Relaxed structures from a DFT study of Ba on B's site in BP (F-43m)

They can include metastable forms and reference structures, such as a clean host or a free molecule. Learned potentials proposed many of the starting structures, and made any amorphous part.

A periodic cell (B63BaP64, charge -1), relaxed in r2SCAN with forces of up to 0.11 eV/Å left:
128
Lattice="-9.0723 0 9.0723 0 9.0723 9.0723 -9.0723 9.0723 0" pbc="T T T"
B -4.538 4.538 -0.002
Ba -9.023 9.022 0.645
B -2.341 0.005 2.346
B -4.534 2.266 2.267
B -0.005 2.34 2.345
B -6.81 4.543 2.268
B -2.266 4.535 2.268
B -4.542 6.81 2.268
B -9.076 6.725 2.357
B -6.725 9.076 2.357
P -3.402 3.402 3.402
P -5.673 5.673 3.403
P -7.94 7.94 3.432
P -10.206 10.205 3.422
B -2.273 2.273 4.545
B -4.537 4.538 4.536
B -6.8 6.8 4.549
B -4.548 0.001 4.55
B -9.075 4.52 4.558
B -11.352 6.796 4.568
B -9.074 9.074 4.561
B -4.52 9.075 4.559
B -6.797 11.351 4.569
B -9.073 13.62 4.551
P -5.671 3.403 5.67
P -7.941 5.665 5.676
P -3.402 5.672 5.671
P -10.213 7.934 5.687
P -5.664 7.941 5.677
P -12.48 10.205 5.673
P -7.934 10.213 5.688
P -10.205 12.48 5.673
B -11.34 4.531 6.815
B -6.804 4.54 6.808
B -13.616 6.809 6.814
B -9.071 6.803 6.813
B -4.539 6.805 6.809
B -11.344 9.075 6.812
B -6.802 9.071 6.813
B -13.605 11.343 6.805
B -9.076 11.344 6.812
B -4.531 11.339 6.815
B -11.342 13.606 6.806
B -6.809 13.616 6.814
P -7.942 3.402 7.934
P -10.206 5.668 7.945
P -5.666 5.667 7.943
P -12.478 7.941 7.944
P -7.937 7.937 7.943
P -3.4 7.944 7.934
P -14.743 10.205 7.931
P -10.209 10.209 7.943
P -5.668 10.206 7.946
P -12.478 12.479 7.941
P -7.941 12.478 7.945
P -10.203 14.744 7.932
B -6.748 2.325 9.034
B -2.325 6.748 9.035
B -9.067 4.536 9.077
B -4.536 4.536 9.066
B -11.341 6.806 9.077
B -6.804 6.804 9.073
B -13.609 9.081 9.076
B -9.073 9.073 9.076
B -4.536 9.067 9.077
B -11.342 11.342 9.073
B -6.805 11.342 9.077
B -9.081 13.61 9.076
P -10.199 3.398 10.204
P -12.477 5.671 10.208
P -7.935 5.675 10.211
P -10.208 7.939 10.211
P -5.675 7.935 10.211
P -14.748 7.952 10.204
P -12.47 10.212 10.212
P -7.938 10.208 10.211
P -3.398 10.2 10.204
P -14.709 12.509 10.194
P -10.212 12.471 10.212
P -5.67 12.478 10.208
P -12.509 14.708 10.194
P -7.952 14.749 10.204
P -16.437 10.786 10.746
P -10.787 16.435 10.748
B -6.8 4.557 11.348
B -9.073 6.805 11.342
B -4.558 6.799 11.348
B -11.341 9.073 11.343
B -6.805 9.073 11.342
B -13.588 11.347 11.35
B -9.073 11.342 11.343
B -11.348 13.587 11.35
P -10.204 5.668 12.477
P -12.479 7.943 12.479
P -7.939 7.939 12.476
P -14.694 10.211 12.53
P -10.207 10.208 12.477
P -5.667 10.205 12.476
P -17.012 12.52 12.522
P -12.469 12.469 12.484
P -7.942 12.48 12.478
P -14.749 14.748 12.482
P -10.211 14.693 12.53
P -12.521 17.011 12.522
B -11.343 6.804 13.599
B -6.808 6.807 13.614
B -9.072 9.073 13.607
B -11.338 11.338 13.618
B -6.803 11.344 13.598
B -13.61 13.609 13.617
P -10.213 7.936 14.733
P -12.485 10.195 14.736
P -7.935 10.214 14.732
P -10.195 12.486 14.735
P -17.025 14.726 14.725
P -14.726 17.024 14.725
P -14.74 12.48 14.765
P -12.481 14.74 14.765
B -9.078 6.761 15.819
B -11.374 9.075 15.834
B -6.76 9.08 15.818
B -9.073 11.376 15.833
P -10.346 10.349 16.819
P -16.839 16.841 16.763
P -12.486 12.486 17.03
P -14.734 14.734 17.029
B -11.359 11.359 18.126
B -15.862 15.862 18.122

A periodic cell (B63BaP64, charge +1), relaxed in r2SCAN:
128
Lattice="-9.0723 0 9.0723 0 9.0723 9.0723 -9.0723 9.0723 0" pbc="T T T"
B -2.28 2.281 0.002
B -4.536 4.537 0.016
Ba -9.067 9.052 0.582
B -4.533 2.265 2.281
B -6.808 4.541 2.28
B -2.265 4.534 2.282
B -4.539 6.808 2.281
P -3.4 3.401 3.41
P -5.674 5.674 3.41
P -7.954 7.954 3.433
P -10.192 10.192 3.436
B -6.8 2.274 4.537
B -4.537 4.538 4.543
B -6.806 6.806 4.546
B -2.274 6.8 4.537
B -11.342 11.341 4.547
B -9.065 4.524 4.566
B -11.354 6.791 4.589
B -13.622 9.08 4.565
B -9.072 9.072 4.581
B -4.526 9.065 4.565
B -6.792 11.352 4.589
B -9.079 13.619 4.562
P -5.669 3.405 5.676
P -7.942 5.674 5.682
P -3.404 5.669 5.676
P -10.212 7.933 5.704
P -5.675 7.941 5.683
P -12.472 10.202 5.683
P -7.933 10.211 5.705
P -10.2 12.47 5.68
B -6.763 0.024 6.766
B -9.051 2.307 6.768
B -11.336 4.529 6.835
B -6.8 4.546 6.808
B -13.614 6.809 6.834
B -9.069 6.804 6.826
B -4.543 6.802 6.808
B -0.022 6.762 6.761
B -11.341 9.076 6.826
B -6.804 9.068 6.827
B -2.309 9.052 6.764
B -13.601 11.346 6.808
B -9.077 11.341 6.827
B -4.53 11.336 6.836
B -11.342 13.602 6.805
B -6.809 13.613 6.835
P -7.934 3.42 7.942
P -5.671 5.673 7.946
P -3.418 7.934 7.945
P -14.722 10.21 7.943
P -12.47 12.474 7.944
P -10.207 14.724 7.943
P -10.205 5.673 7.958
P -12.471 7.939 7.958
P -7.939 7.938 7.96
P -10.207 10.206 7.961
P -5.673 10.204 7.959
P -7.94 12.47 7.959
B -6.725 2.347 9.04
B -2.345 6.725 9.041
B -9.062 4.543 9.087
B -4.537 4.535 9.058
B -15.861 6.791 9.072
B -11.338 6.807 9.092
B -6.802 6.803 9.086
B -13.601 9.083 9.088
B -9.072 9.072 9.093
B -4.543 9.061 9.087
B -11.343 11.342 9.086
B -6.807 11.338 9.093
B -9.083 13.6 9.088
P -10.19 3.407 10.214
P -12.475 5.671 10.217
P -7.934 5.679 10.224
P -10.206 7.939 10.226
P -5.678 7.934 10.226
P -14.739 7.955 10.215
P -12.468 10.212 10.226
P -7.939 10.206 10.226
P -3.405 10.189 10.214
P -14.689 12.528 10.225
P -10.213 12.466 10.226
P -5.67 12.475 10.217
P -12.529 14.688 10.224
P -7.956 14.74 10.213
P -16.49 10.731 10.66
P -10.741 16.48 10.675
B -9.071 6.806 11.357
B -15.805 9.095 11.421
B -11.34 9.074 11.357
B -6.805 9.072 11.357
B -13.585 11.349 11.368
B -9.074 11.34 11.357
B -18.126 11.411 11.419
B -15.868 13.635 11.366
B -11.35 13.583 11.369
B -9.095 15.804 11.424
B -13.634 15.868 11.367
B -11.413 18.126 11.424
P -10.204 5.669 12.486
P -12.476 7.941 12.486
P -7.938 7.939 12.49
P -10.207 10.206 12.49
P -5.669 10.206 12.487
P -16.99 12.526 12.55
P -12.468 12.466 12.51
P -7.94 12.477 12.486
P -14.75 14.75 12.509
P -14.689 10.223 12.553
P -10.223 14.687 12.553
P -12.529 16.993 12.553
B -9.072 9.073 13.618
B -11.334 11.334 13.634
B -13.609 13.608 13.637
B -15.882 15.885 13.633
P -10.214 7.932 14.736
P -12.493 10.196 14.746
P -7.931 10.214 14.737
P -10.194 12.491 14.748
P -17.018 14.722 14.744
P -14.724 17.023 14.748
P -14.734 12.481 14.789
P -12.482 14.733 14.789
P -10.386 10.384 16.774
P -16.819 16.818 16.756
P -14.73 14.73 17.047
P -12.485 12.484 17.05

A periodic cell (B63BaP64, atomic moments summing to 0.6 μB), relaxed in r2SCAN with forces of up to 0.12 eV/Å left:
128
Lattice="-9.0723 0 9.0723 0 9.0723 9.0723 -9.0723 9.0723 0" pbc="T T T"
B -4.538 4.538 0.006
Ba -9.022 9.017 0.639
B -4.534 2.266 2.272
B -6.81 4.542 2.273
B -2.266 4.534 2.272
B -4.543 6.81 2.273
B -11.413 9.068 2.346
P -3.402 3.402 3.404
P -5.674 5.674 3.405
P -7.946 7.947 3.434
P -10.199 10.2 3.425
B -6.803 2.272 4.53
B -2.271 2.271 4.543
B -4.537 4.537 4.538
B -6.803 6.803 4.548
B -2.271 6.803 4.532
B -4.548 0.005 4.555
B -9.07 4.519 4.564
B -11.352 6.794 4.576
B -9.074 9.074 4.569
B -4.519 9.07 4.564
B -6.795 11.352 4.576
B -9.078 13.621 4.556
P -5.671 3.403 5.672
P -7.942 5.67 5.68
P -3.404 5.671 5.672
P -10.212 7.935 5.694
P -5.67 7.942 5.68
P -12.475 10.205 5.676
P -7.935 10.212 5.694
P -10.205 12.475 5.677
B -6.76 0.015 6.75
B -9.066 2.302 6.766
B -11.338 4.53 6.824
B -6.803 4.542 6.808
B -13.616 6.809 6.823
B -9.072 6.803 6.819
B -4.541 6.803 6.808
B -0.013 6.762 6.753
B -11.344 9.075 6.818
B -6.804 9.071 6.819
B -2.301 9.068 6.769
B -13.603 11.344 6.805
B -9.076 11.343 6.818
B -4.531 11.338 6.824
B -11.344 13.604 6.805
B -6.81 13.615 6.823
P -7.941 3.411 7.937
P -5.671 5.671 7.943
P -7.939 7.938 7.949
P -3.41 7.942 7.937
P -14.734 10.207 7.935
P -10.209 10.208 7.949
P -12.474 12.475 7.942
P -10.206 14.735 7.936
P -10.207 5.67 7.952
P -12.476 7.941 7.951
P -5.671 10.207 7.952
P -7.941 12.476 7.951
B -6.735 2.339 9.035
B -2.34 6.734 9.036
B -9.065 4.54 9.081
B -4.536 4.536 9.063
B -11.341 6.807 9.083
B -6.805 6.804 9.079
B -13.606 9.083 9.081
B -9.074 9.073 9.082
B -4.54 9.065 9.082
B -11.342 11.341 9.08
B -6.807 11.34 9.084
B -9.083 13.606 9.081
P -10.197 3.402 10.207
P -12.477 5.671 10.211
P -7.936 5.677 10.217
P -10.208 7.939 10.216
P -5.677 7.936 10.217
P -14.746 7.956 10.208
P -12.47 10.211 10.218
P -7.94 10.207 10.216
P -3.401 10.197 10.207
P -14.698 12.52 10.208
P -10.211 12.469 10.218
P -5.671 12.477 10.212
P -12.52 14.698 10.207
P -7.956 14.746 10.208
P -16.466 10.761 10.698
P -10.763 16.463 10.704
B -9.073 6.806 11.348
B -11.34 9.074 11.349
B -6.807 9.073 11.348
B -9.074 11.34 11.349
B -6.799 4.559 11.357
B -4.561 6.798 11.357
B -15.797 9.09 11.431
B -13.586 11.348 11.36
B -18.139 11.413 11.417
B -11.348 13.585 11.36
B -9.088 15.797 11.432
P -10.206 5.669 12.479
P -12.478 7.942 12.481
P -7.94 7.94 12.482
P -14.688 10.214 12.545
P -10.207 10.207 12.483
P -5.669 10.206 12.479
P -17.005 12.524 12.536
P -12.469 12.468 12.498
P -7.941 12.478 12.48
P -14.749 14.749 12.496
P -10.214 14.687 12.545
P -12.524 17.005 12.536
B -6.81 6.809 13.621
B -9.073 9.073 13.613
B -11.335 11.335 13.627
B -13.609 13.609 13.627
P -10.214 7.936 14.736
P -12.485 10.194 14.745
P -7.934 10.215 14.735
P -10.194 12.486 14.744
P -17.024 14.725 14.734
P -14.724 17.023 14.732
P -14.738 12.481 14.775
P -12.481 14.738 14.775
P -10.346 10.351 16.82
P -16.832 16.836 16.757
P -12.485 12.485 17.038
P -14.734 14.734 17.038
B -11.356 11.356 18.134
B -15.865 15.865 18.131

A periodic cell (B63BaP64, charge +2, atomic moments summing to 0.6 μB), relaxed in r2SCAN with forces of up to 0.11 eV/Å left:
128
Lattice="-9.0723 0 9.0723 0 9.0723 9.0723 -9.0723 9.0723 0" pbc="T T T"
B -2.304 2.307 0.03
B -4.525 4.525 0.035
B -6.744 6.747 0.005
Ba -8.846 8.723 0.285
B -2.342 0.044 2.349
B -4.547 2.282 2.294
B -0.036 2.329 2.334
B -6.808 4.547 2.292
B -2.275 4.549 2.294
B -4.54 6.809 2.292
B -6.76 9.087 2.339
B -9.102 6.742 2.358
P -3.409 3.414 3.423
P -5.676 5.681 3.422
P -7.96 7.952 3.44
P -10.211 10.212 3.446
B -4.538 0.034 4.559
B -6.804 2.283 4.552
B -2.279 2.285 4.563
B -9.063 4.526 4.577
B -4.54 4.548 4.558
B -0.027 4.54 4.557
B -11.348 6.798 4.584
B -6.809 6.809 4.557
B -2.273 6.812 4.556
B -9.083 9.08 4.574
B -4.531 9.068 4.571
B -6.808 11.344 4.573
P -5.675 3.415 5.689
P -7.944 5.68 5.695
P -3.407 5.684 5.691
P -10.213 7.941 5.704
P -5.679 7.948 5.694
P -12.473 10.216 5.697
P -7.943 10.212 5.703
P -10.211 12.481 5.699
B -6.744 0.051 6.756
B -9.068 2.308 6.794
B -4.532 2.287 6.818
B -11.336 4.533 6.837
B -2.275 4.549 6.823
B -6.804 4.551 6.823
B -13.59 6.8 6.826
B -9.076 6.81 6.831
B -4.544 6.811 6.825
B -0.021 6.766 6.771
B -11.342 9.08 6.83
B -6.811 9.075 6.832
B -2.299 9.079 6.8
B -9.079 11.343 6.83
B -4.537 11.336 6.836
B -6.802 13.59 6.824
P -7.946 3.428 7.952
P -10.21 5.677 7.963
P -5.678 5.684 7.959
P -12.467 7.941 7.959
P -7.943 7.943 7.964
P -3.42 7.953 7.96
P -14.72 10.216 7.958
P -10.208 10.209 7.964
P -5.679 10.21 7.964
P -12.47 12.482 7.961
P -7.941 12.469 7.961
P -10.203 14.738 7.97
B -6.756 2.335 9.053
B -9.074 4.549 9.097
B -4.542 4.541 9.071
B -11.34 6.81 9.097
B -6.81 6.811 9.097
B -2.331 6.764 9.073
B -13.597 9.08 9.09
B -9.075 9.076 9.097
B -4.548 9.077 9.1
B -11.342 11.343 9.094
B -6.81 11.341 9.099
B -9.079 13.597 9.095
P -10.217 3.425 10.224
P -12.476 5.679 10.227
P -7.943 5.681 10.23
P -10.208 7.943 10.23
P -5.683 7.944 10.231
P -14.731 7.953 10.215
P -12.469 10.212 10.231
P -7.943 10.209 10.23
P -3.425 10.221 10.225
P -14.705 12.518 10.234
P -10.212 12.468 10.233
P -5.679 12.48 10.227
P -12.522 14.7 10.246
P -7.957 14.734 10.219
P -16.614 10.664 10.614
P -10.728 16.574 10.694
B -9.076 6.811 11.363
B -4.564 6.804 11.369
B -11.34 9.075 11.362
B -6.809 9.079 11.364
B -13.599 11.343 11.366
B -9.074 11.341 11.364
B -15.883 13.622 11.364
B -11.348 13.587 11.375
P -10.213 5.683 12.494
P -12.477 7.948 12.495
P -7.941 7.944 12.491
P -14.706 10.216 12.541
P -10.208 10.21 12.495
P -5.679 10.218 12.493
P -17.013 12.515 12.538
P -12.475 12.465 12.509
P -7.945 12.481 12.494
P -14.75 14.74 12.498
P -12.526 17.002 12.548
P -10.221 14.686 12.558
B -9.071 9.077 13.625
B -11.337 11.336 13.637
B -13.611 13.608 13.635
B -15.879 15.876 13.613
P -7.945 10.223 14.746
P -17.007 14.7 14.724
P -14.696 17.006 14.719
P -10.211 7.954 14.754
P -12.492 10.204 14.754
P -14.738 12.467 14.77
P -10.202 12.491 14.754
P -12.471 14.732 14.776
P -16.548 16.589 16.528
P -10.38 10.396 16.863
P -12.493 12.491 17.042
P -14.692 14.69 17.025

A periodic cell (B63BaP64, charge +1), relaxed in r2SCAN with forces of up to 0.21 eV/Å left:
128
Lattice="-9.0723 0 9.0723 0 9.0723 9.0723 -9.0723 9.0723 0" pbc="T T T"
B -2.297 2.325 0.032
B -4.52 4.521 0.034
B -4.545 2.291 2.298
B -0.01 2.328 2.321
B -6.806 4.554 2.289
B -2.271 4.556 2.295
B -4.54 6.815 2.286
B -2.352 0.094 2.374
B -9.113 6.741 2.388
P -3.404 3.425 3.429
P -5.675 5.692 3.422
P -7.959 7.96 3.428
P -10.204 10.24 3.448
B -9.08 13.595 4.546
B -4.535 0.033 4.559
B -6.796 2.291 4.551
B -9.061 4.521 4.575
B -4.535 4.557 4.559
B -11.34 6.783 4.593
B -6.81 6.817 4.555
B -2.262 6.815 4.565
B -9.084 9.082 4.569
B -4.536 9.083 4.558
B -6.808 11.334 4.553
B -11.345 11.362 4.569
P -5.666 3.426 5.692
P -7.938 5.682 5.691
P -3.398 5.69 5.699
P -10.209 7.943 5.703
P -5.669 7.955 5.692
P -12.467 10.222 5.698
P -7.939 10.213 5.695
P -10.204 12.488 5.699
B -6.717 0.094 6.741
B -9.062 2.324 6.8
B -11.329 4.528 6.837
B -6.8 4.557 6.825
B -13.574 6.784 6.827
B -9.07 6.808 6.83
B -4.532 6.816 6.833
B -11.339 9.078 6.829
B -6.806 9.076 6.83
B -9.075 11.342 6.827
B -4.525 11.331 6.834
B -13.595 11.363 6.821
B -11.335 13.626 6.83
B -6.792 13.578 6.816
P -7.93 3.431 7.955
P -10.204 5.678 7.963
P -5.666 5.682 7.963
P -12.465 7.944 7.959
P -7.937 7.945 7.963
P -3.405 7.959 7.979
P -14.717 10.241 7.96
P -10.205 10.213 7.963
P -5.672 10.212 7.963
P -12.467 12.489 7.962
P -7.935 12.468 7.958
P -10.189 14.746 7.98
B -6.766 2.332 9.083
B -9.071 4.548 9.096
B -15.781 6.741 9.054
B -11.337 6.809 9.097
B -6.805 6.808 9.096
B -13.599 9.082 9.084
B -9.072 9.075 9.096
B -4.543 9.081 9.108
B -11.341 11.343 9.093
B -6.803 11.342 9.099
B -13.619 13.595 9.089
B -9.072 13.593 9.096
B -11.429 15.82 9.131
Ba -9.047 17.432 9.125
P -10.213 3.431 10.235
P -12.475 5.683 10.229
P -7.938 5.678 10.23
P -10.205 7.945 10.231
P -5.678 7.944 10.232
P -14.738 7.957 10.208
P -12.471 10.212 10.229
P -7.939 10.212 10.229
P -3.425 10.241 10.229
P -14.728 12.494 10.223
P -10.208 12.467 10.232
P -5.677 12.487 10.229
P -12.536 14.678 10.243
P -7.954 14.741 10.213
P -16.869 10.443 10.362
P -10.757 16.631 10.774
B -9.073 6.807 11.363
B -15.873 9.102 11.363
B -11.338 9.075 11.363
B -6.804 9.077 11.364
B -13.614 11.332 11.36
B -9.068 11.342 11.365
B -15.885 13.604 11.359
B -11.35 13.577 11.376
B -13.639 15.858 11.366
P -10.206 5.681 12.501
P -7.936 7.942 12.49
P -12.475 7.952 12.499
P -14.739 10.195 12.503
P -10.203 10.211 12.496
P -5.676 10.222 12.492
P -17.022 12.489 12.511
P -12.479 12.452 12.505
P -7.937 12.487 12.493
P -14.749 14.725 12.491
P -12.524 16.982 12.55
P -10.217 14.674 12.563
B -9.059 9.081 13.626
B -11.333 11.331 13.641
B -13.608 13.595 13.632
B -15.876 15.856 13.601
P -7.939 10.241 14.743
P -17.001 14.678 14.706
P -14.69 16.98 14.713
P -10.19 7.96 14.764
P -12.478 10.193 14.761
P -14.734 12.451 14.762
P -10.193 12.488 14.755
P -12.465 14.722 14.774
B -18.108 15.822 15.812
B -11.342 9.102 15.899
P -16.47 16.639 16.489
P -10.326 10.412 16.915
P -12.485 12.49 17.045
P -14.677 14.674 17.022

A periodic cell (B63BaP64, charge +1), relaxed in r2SCAN:
128
Lattice="-9.0723 0 9.0723 0 9.0723 9.0723 -9.0723 9.0723 0" pbc="T T T"
B -2.304 2.326 0.039
B -4.52 4.524 0.034
B -4.543 2.286 2.297
B -0.018 2.33 2.33
B -6.804 4.55 2.292
B -2.271 4.557 2.296
B -4.54 6.815 2.287
B -6.793 9.095 2.301
B -2.347 0.067 2.369
B -9.099 6.742 2.37
P -3.403 3.42 3.427
P -5.672 5.687 3.423
P -7.957 7.954 3.427
P -10.207 10.228 3.444
B -9.082 13.599 4.547
B -4.535 0.032 4.56
B -6.799 2.286 4.553
B -9.062 4.527 4.575
B -4.535 4.553 4.56
B -11.344 6.794 4.587
B -6.809 6.816 4.555
B -2.263 6.815 4.564
B -9.082 9.081 4.566
B -4.535 9.079 4.56
B -6.81 11.334 4.555
B -11.345 11.359 4.567
P -5.668 3.42 5.692
P -7.938 5.682 5.692
P -3.398 5.687 5.697
P -10.208 7.942 5.702
P -5.67 7.95 5.694
P -12.47 10.219 5.697
P -7.94 10.209 5.696
P -10.204 12.484 5.699
B -6.726 0.07 6.75
B -9.056 2.326 6.791
B -11.331 4.533 6.836
B -6.799 4.558 6.824
B -13.58 6.793 6.825
B -9.072 6.81 6.83
B -4.531 6.816 6.832
B -11.339 9.079 6.828
B -6.806 9.076 6.83
B -2.276 9.095 6.818
B -9.074 11.342 6.828
B -4.53 11.334 6.834
B -13.599 11.36 6.822
B -11.339 13.623 6.829
B -6.793 13.581 6.817
P -7.93 3.43 7.953
P -10.204 5.677 7.964
P -5.668 5.682 7.963
P -12.465 7.942 7.959
P -7.938 7.944 7.963
P -3.403 7.955 7.978
P -14.722 10.229 7.96
P -10.205 10.21 7.962
P -5.671 10.209 7.964
P -12.468 12.484 7.964
P -7.935 12.466 7.959
P -10.191 14.738 7.976
B -6.761 2.333 9.074
B -9.071 4.546 9.096
B -15.794 6.739 9.068
B -11.338 6.809 9.096
B -6.806 6.81 9.097
B -13.601 9.08 9.086
B -9.072 9.076 9.096
B -4.542 9.08 9.106
B -11.34 11.342 9.094
B -6.803 11.342 9.098
B -13.62 13.602 9.086
B -9.071 13.592 9.096
B -11.414 15.821 9.117
Ba -9.037 17.533 9.128
P -10.214 3.429 10.236
P -12.475 5.681 10.229
P -7.939 5.677 10.229
P -10.205 7.943 10.23
P -5.677 7.942 10.233
P -14.74 7.953 10.211
P -12.471 10.209 10.228
P -7.938 10.21 10.23
P -3.42 10.229 10.23
P -14.723 12.497 10.22
P -10.208 12.466 10.233
P -5.674 12.483 10.228
P -12.528 14.687 10.243
P -7.951 14.735 10.216
P -16.825 10.477 10.409
P -10.747 16.582 10.765
B -9.072 6.81 11.362
B -11.338 9.075 11.362
B -6.804 9.079 11.364
B -13.613 11.334 11.358
B -9.069 11.342 11.365
B -15.884 13.607 11.357
B -11.35 13.581 11.376
B -13.635 15.868 11.37
P -10.205 5.681 12.5
P -12.474 7.949 12.498
P -7.935 7.942 12.49
P -14.732 10.197 12.509
P -10.204 10.209 12.496
P -5.673 10.218 12.495
P -17.022 12.494 12.516
P -12.48 12.454 12.505
P -7.94 12.483 12.494
P -14.749 14.728 12.492
P -12.525 17.002 12.55
P -10.217 14.683 12.556
B -9.062 9.08 13.626
B -11.334 11.334 13.638
B -13.608 13.6 13.632
B -15.873 15.866 13.605
P -7.938 10.23 14.748
P -17 14.685 14.711
P -14.693 17.001 14.718
P -10.19 7.955 14.765
P -12.483 10.197 14.757
P -14.736 12.454 14.76
P -10.194 12.493 14.751
P -12.466 14.728 14.773
B -18.121 15.819 15.824
P -16.469 16.58 16.489
P -10.364 10.445 16.875
P -12.488 12.492 17.045
P -14.683 14.681 17.023

A periodic cell (B26BaP27, charge +1), relaxed in r2SCAN with forces of up to 0.50 eV/Å left:
54
Lattice="-6.8043 0 6.8043 0 6.8043 6.8043 -6.8043 6.8043 0" pbc="T T T"
B -4.54 4.534 0.025
B -2.306 4.525 2.248
B -6.804 4.57 2.238
B -0.053 2.305 2.292
B -4.522 6.773 2.295
P -3.439 3.393 3.382
P -5.693 5.688 3.386
P -7.955 7.946 3.381
B -2.31 2.264 4.524
B -4.575 4.521 4.523
B -0.112 4.522 4.511
B -9.072 4.576 4.519
B -2.319 6.715 4.509
B -6.823 6.821 4.524
B -4.564 9.093 4.566
P -5.709 3.402 5.676
P -3.451 5.648 5.66
P -7.953 5.69 5.652
P -10.237 7.937 5.676
P -5.698 7.948 5.654
P -7.992 10.2 5.659
Ba -6.516 0.34 6.578
B -4.524 2.314 6.834
B -2.324 4.515 6.781
B -6.826 4.553 6.798
B -9.085 6.821 6.8
B -4.56 6.816 6.787
B -6.828 9.089 6.787
B -2.31 9.099 6.817
P -7.943 3.406 7.915
P -10.221 5.696 7.919
P -5.689 5.686 7.917
P -3.422 7.945 7.915
P -7.957 7.962 7.918
P -5.696 10.224 7.915
P -10.2 10.253 7.924
P -8.115 12.338 7.998
P -12.061 8.363 8.458
B -6.836 6.811 9.047
B -2.276 6.835 9.047
B -4.533 4.589 9.059
B -9.053 9.124 9.057
B -4.566 9.077 9.052
P -7.973 5.665 10.153
P -5.707 7.937 10.175
P -10.18 8.01 10.231
P -12.468 10.267 10.227
P -7.916 10.283 10.155
P -10.178 12.532 10.158
B -4.515 6.804 11.271
B -6.853 9.13 11.262
P -8.452 8.327 11.991
P -12.095 12.003 11.994
P -10.211 10.246 12.483

A periodic cell (B63BaP64, charge +2, atomic moments summing to 0.6 μB), relaxed in r2SCAN with forces of up to 0.17 eV/Å left:
128
Lattice="-9.0723 0 9.0723 0 9.0723 9.0723 -9.0723 9.0723 0" pbc="T T T"
B -2.291 2.298 0.021
B -4.541 4.538 0.028
B -6.78 6.787 0.021
Ba -9.196 9.119 0.499
B -4.531 2.266 2.287
B -6.801 4.536 2.285
B -2.265 4.534 2.288
B -9.08 6.734 2.349
B -4.532 6.802 2.286
B -6.74 9.073 2.334
P -3.397 3.401 3.414
P -5.667 5.672 3.412
P -7.954 7.95 3.433
P -10.191 10.188 3.43
B -6.794 2.274 4.538
B -4.532 4.535 4.547
B -6.799 6.801 4.544
B -2.269 6.8 4.547
B -11.337 11.34 4.545
B -9.053 4.527 4.56
B -11.351 6.793 4.591
B -13.622 9.083 4.569
B -9.072 9.069 4.576
B -4.528 9.053 4.564
B -6.801 11.345 4.581
B -9.083 13.62 4.575
P -5.663 3.405 5.678
P -7.938 5.678 5.683
P -3.4 5.669 5.682
P -10.209 7.937 5.705
P -5.673 7.94 5.687
P -12.465 10.205 5.682
P -7.937 10.209 5.704
P -10.205 12.472 5.689
B -6.752 0.027 6.764
B -9.034 2.321 6.761
B -11.335 4.539 6.831
B -6.794 4.546 6.806
B -13.611 6.807 6.835
B -9.067 6.803 6.825
B -4.537 6.798 6.813
B -0.011 6.777 6.788
B -2.303 9.044 6.782
B -11.339 9.074 6.827
B -6.804 9.066 6.827
B -13.59 11.347 6.805
B -9.075 11.339 6.829
B -4.542 11.334 6.833
B -11.343 13.602 6.816
B -6.81 13.607 6.835
P -7.931 3.434 7.945
P -14.712 10.212 7.936
P -10.204 5.679 7.958
P -5.672 5.676 7.952
P -12.47 7.942 7.96
P -7.939 7.94 7.96
P -3.422 7.935 7.96
P -10.206 10.207 7.96
P -5.678 10.205 7.962
P -12.469 12.473 7.952
P -7.941 12.47 7.963
P -10.207 14.727 7.954
B -6.726 2.339 9.022
B -9.062 4.549 9.088
B -4.537 4.534 9.065
B -2.341 6.727 9.054
B -11.338 6.806 9.093
B -6.804 6.803 9.089
B -13.598 9.08 9.089
B -9.072 9.071 9.093
B -4.547 9.062 9.094
B -11.339 11.339 9.091
B -6.807 11.337 9.096
B -9.079 13.601 9.094
P -10.186 3.417 10.219
P -12.47 5.672 10.222
P -7.934 5.681 10.228
P -14.728 7.948 10.218
P -10.205 7.94 10.226
P -5.681 7.935 10.23
P -12.464 10.21 10.227
P -7.94 10.206 10.226
P -3.41 10.187 10.222
P -14.699 12.518 10.235
P -10.209 12.467 10.228
P -5.67 12.473 10.222
P -12.534 14.684 10.243
P -7.949 14.735 10.22
P -16.493 10.702 10.626
P -10.737 16.464 10.692
B -9.073 6.805 11.36
B -11.338 9.069 11.36
B -6.807 9.072 11.36
B -13.588 11.338 11.367
B -9.071 11.338 11.359
B -18.116 11.412 11.417
B -15.879 13.626 11.372
B -11.35 13.577 11.373
B -13.64 15.865 11.375
B -11.414 18.117 11.432
P -10.203 5.672 12.492
P -12.472 7.938 12.491
P -7.939 7.94 12.491
P -14.7 10.214 12.544
P -10.206 10.207 12.489
P -5.668 10.205 12.487
P -12.476 12.466 12.507
P -7.935 12.476 12.485
P -14.755 14.744 12.51
P -17.005 12.529 12.556
P -10.225 14.688 12.553
P -12.537 16.99 12.561
B -9.071 9.074 13.621
B -11.337 11.333 13.629
B -13.611 13.607 13.639
B -15.886 15.879 13.633
P -10.203 7.935 14.743
P -12.504 10.202 14.741
P -7.925 10.213 14.733
P -10.204 12.508 14.729
P -14.721 17.009 14.739
P -14.743 12.479 14.778
P -17.017 14.725 14.752
P -12.483 14.739 14.782
P -10.488 10.521 16.678
P -16.779 16.823 16.773
P -12.499 12.498 17.031
P -14.728 14.724 17.037
